Formula	Space group	System	Method	Volume [Å³/atom]	experiment
LaCuSe2	No. 14	-	r2SCAN+rVV10	22.9	volume 23.06 Å³/atom (diffraction)
Ti8C7N	No. 225	-	r2SCAN	10.0	-
IrAl2	No. 62	-	r2SCAN	14.8	-
Ba3H5I	No. 63	-	r2SCAN+rVV10	21.5	-
V2Si	No. 140	-	r2SCAN	13.1	-
Sr16FeCr7Sb8O48	I4/m	-	r2SCAN+U	12.3	-
palladium	-	-	r2SCAN	15.0	volume 14.75 Å³/atom (diffraction)
Bi16Ni7TiO48	No. 12	-	r2SCAN+U	12.7	-
PbBi4S7	No. 12	-	r2SCAN	26.8	-
KSn3Te4	No. 65	-	PBEsol	32.1	-
Sb14Te13S8	No. 148	-	r2SCAN+rVV10	29.8	-
BiAsTeSe2	No. 160	-	HSE06+D3	25.7	-
AgZn2GaSe4	No. 121	-	r2SCAN	23.8	-
Cu32F	No. 215	treated as non-magnetic	r2SCAN	11.6	-
Ag3Sn2Si3P6	I-43m	-	r2SCAN+rVV10	19.9	volume 19.60 Å³/atom (diffraction)
YZr3N4	No. 12	-	r2SCAN	12.6	-
TiGe	No. 62	-	r2SCAN	15.9	-
ZnGa2GeN4	No. 121	-	r2SCAN+rVV10	11.3	-
Hf2Sn	Pnma	-	r2SCAN	21.5	-
double perovskite barium manganese tungstate	-	-	r2SCAN+U	13.9	-
BaSiP2	I-42d	-	r2SCAN+rVV10	24.4	-
HgCd2Te2S	No. 36	-	r2SCAN+rVV10	31.2	-
MoSi2-type Ti2Zn	I4/mmm	-	r2SCAN+rVV10	15.9	-
SrNi7C32O32	No. 146	-	r2SCAN+rVV10	16.5	-